Simulation summary

InGa3Se3S (P3m1), -1% biaxial strain in the (0001) plane / r2SCAN+rVV10 / computed minimum direct band gap: 1.510 eV
ordered Mo0.5W0.5Se2 (P-3m1), +1.2% uniaxial strain along [11-20] / DFT (PBE) / computed minimum direct band gap: 1.237 eV [observed: unstrained Mo0.5W0.5Se2 (alloy, P63/mmc): smallest direct gap 1.56 eV (optical absorption at room temperature)]
lead hafnate (Amm2), +2.4% biaxial strain in the (100) plane, other dimensions held / r2SCAN meta-GGA / computed minimum direct band gap: 3.421 eV [observed: unstrained PbHfO3 (perovskite, Pbam): band gap 3.4 eV (optical measurement)]
ordered MoSe1.5Te0.5 (P3m1), -2.25% biaxial strain in the (0001) plane, other dimensions held / PBE+D3(BJ) / computed minimum direct band gap: 1.119 eV [observed: MoSe1.5Te0.5 (alloy, P63/mmc): optical gap 1.42 eV (1 layer, photoluminescence peak)]
diamond-cubic Ge (Fd-3m) / HSE06 hybrid DFT / computed minimum direct band gap: 0.300 eV
N11Na3V6 (P4bm), at 4 GPa / DFT-LDA / computed minimum direct band gap: 1.167 eV
Na2Li2TeSe3 (P3m1) / HSE06@PBE / computed minimum direct band gap: 0.767 eV
ZrGeO4 (Cmmm) / TPSS / computed minimum direct band gap: 1.416 eV
ordered W0.25Mo0.75Se2 (Pmm2), +0.75% biaxial strain in the (010) plane / optB88-vdW / computed minimum direct band gap: 1.209 eV
carbon (Fd-3m), +4.5% uniaxial strain along [001], other dimensions held / GW (G0W0@PBE) / computed minimum direct band gap: 6.859 eV [observed: unstrained C (diamond, Fd-3m): smallest direct gap 7.4 eV (300 K)]
scandium tantalate (P-4m2), at 4.5 GPa / r2SCAN meta-GGA / computed minimum direct band gap: 3.418 eV
H2LaO4Y (Pm) / GW (G0W0@PBE) / computed minimum direct band gap: 5.777 eV
PtS4Sn (P2/m), +2% biaxial strain in the (100) plane, other dimensions held / HSE06@PBE / computed minimum direct band gap: 1.649 eV
Al2GaN4Sc (Pm), +0.8% biaxial strain in the (001) plane / HSE06 hybrid DFT / computed minimum direct band gap: 4.453 eV
CaNa2O4Sn (C2/m), +0.8% biaxial strain in the (010) plane / HSE06@PBE / computed minimum direct band gap: 3.703 eV
zirconium tetraiodide (P2/c) / optB88-vdW / computed minimum direct band gap: 1.857 eV